First-principles data

YPt2NiB (P4/mmm) was studied in optB88-vdW, where its density of electronic states g(E) within roughly 0.2 eV on either side of the Fermi level equals 0.638 states/eV per atom.
Within HSE06, LiFe2IO6 (R3) (constrained to the LiNi2IO6 lattice) is found to have a lowest zone-center optical phonon frequency (negative if imaginary) of 133.2 cm⁻¹.
NbMoSeTe3 (P3m1) (+3% biaxial strain in the (0001) plane, other dimensions held) was studied in r²SCAN+rVV10 (remark: without LO-TO splitting), where its highest Γ-point phonon frequency equals 277 cm⁻¹.
Within vdW-DF-cx, 1T-niobium diselenide (uniaxial strain ∥ [1-100]: -0.75%) is found to have an atomic volume of 21.6 Å³/atom. In experiments on unstrained NbSe2 (P-6m2), the volume is 22.24 Å³/atom (diffraction).
Fe5Rh (C2/m) was studied in vdW-DF-C09, where its computed E_gap equals 0.00 eV.
CaMgAgY (F-43m) was studied in r2SCAN, where its bulk modulus B equals 43 GPa.
Within r²SCAN+rVV10, germanium disulfide (GeS2) (P4_12_12) is found to have a computed direct gap Eg,dir of 2.604 eV.
Within PBEsol, Hf3SnO8 (I-42m) (ε_biax = +3.6% in the (001) plane) (remark: without LO-TO splitting) is found to have a highest Γ-point phonon frequency of 646 cm⁻¹.
AgTlGeF6 (P312) was studied in r2SCAN, where its atomic volume equals 17.8 Å³/atom.
Ir5RhSi4 (C2/m) (+3.6% biaxial strain in the (001) plane, other dimensions held) was studied in PBEsol, where its density of electronic states g(E) within roughly 0.2 eV on either side of the Fermi level equals 0.247 states/eV per atom, its E_strained − E_unstrained equals 63.42 meV/atom and its mean biaxial stress (tension positive) equals 18.43 GPa.
ordered Cd0.25Zn0.75Se0.75Te0.25 (P3m1) was studied in PBEsol, where its directionally averaged hole effective mass (harmonic mean) equals 0.207 mₑ, its modulus of rigidity (Hill average) equals 22.42 GPa, its VRH-averaged elastic modulus E equals 59.37 GPa, its C11 equals 86.20 GPa and its C12 equals 42.67 GPa.
Within HSE06, Ta3Mo (P4/mmm) is found to have an atomic volume of 17.3 Å³/atom.
Ca4N2HCl (R-3m) was studied in PBEsol, where its atomic volume equals 17.0 Å³/atom.
VAg (P4/nmm) was studied in HISS, where its density of electronic states g(E) within roughly 0.2 eV on either side of the Fermi level equals 0.576 states/eV per atom.
Within r2SCAN, Na2TlPSe4 (I-42m) is found to have a unit-cell edge length a of 7.424 Å, a lattice parameter c of 8.239 Å, a D_calc of 4.368 g cm⁻³, an average distance from each atom to its closest neighbor of 2.529 Å, a minimum first-shell distance around Tl of 3.435 Å and a longest Tl bond length in the first coordination shell of 4.245 Å.
ordered Ba1.5Sr0.5GeTe4 (Pm) was studied in LDA, where its directionally averaged hole effective mass (harmonic mean) equals 0.297 mₑ.
Within r²SCAN-L, AgCuGa2 (I4/mmm) is found to have a density of electronic states g(E) within roughly 0.2 eV on either side of the Fermi level of 0.324 states/eV per atom and a ⟨vF⟩ of 10.65 10⁵ m/s.
CaAsPN4 (Cc) was studied in LDA (remark: doubtful: it includes the strain energy of another functional's geometry), where its mixing enthalpy with respect to Cc CaP2N4 and Cc CaAs2N4 equals 13.92 meV/atom.
Within AM05, NiCu (R-3m) is found to have an enthalpy of formation of 0.01 eV atom⁻¹.
γ-germanium nitride (uniaxial strain ∥ [001]: -2%) was studied in PET-OMAD-S (machine-learned potential), where its E_strained − E_unstrained equals 3.357 meV/atom and its stress along the uniaxial loading direction (positive for tension) equals -5.438 GPa.
Within r²SCAN+SOC, NbWMo3 (Cmcm) (remark: doubtful: it includes the strain energy of another functional's geometry) is found to have an enthalpy of formation of -0.08 eV atom⁻¹.
Within r2SCAN, MgBeO2 (Cm) is found to have a directionally averaged hole effective mass (harmonic mean) of 1.192 mₑ, a modulus of rigidity (Hill average) of 61.73 GPa, a VRH-averaged elastic modulus E of 163.5 GPa, a highest Gamma-point phonon wavenumber of the calculated cell of 844.9 cm⁻¹, a mixing enthalpy with respect to P63mc BeO and P63mc MgO of 151.0 meV/atom and a VRH Poisson's ratio of 0.325.
Within r2SCAN, Sr2TiSnO6 (I4/m) is found to have a D_calc of 5.780 g cm⁻³, an average distance from each atom to its closest neighbor of 2.099 Å, a unit-cell edge length a of 5.598 Å, a lattice parameter c of 8.026 Å, an average distance d_avg from Ti to the 6 nearest atoms of 1.959 Å and an average distance d_avg from Sn to the 6 nearest atoms of 2.048 Å.
FrInS2 (C2/c) was studied in HSE06 (remark: doubtful: it relaxed to a cell whose proportions differ from the given one's by over 8%), where its atomic volume equals 37.7 Å³/atom.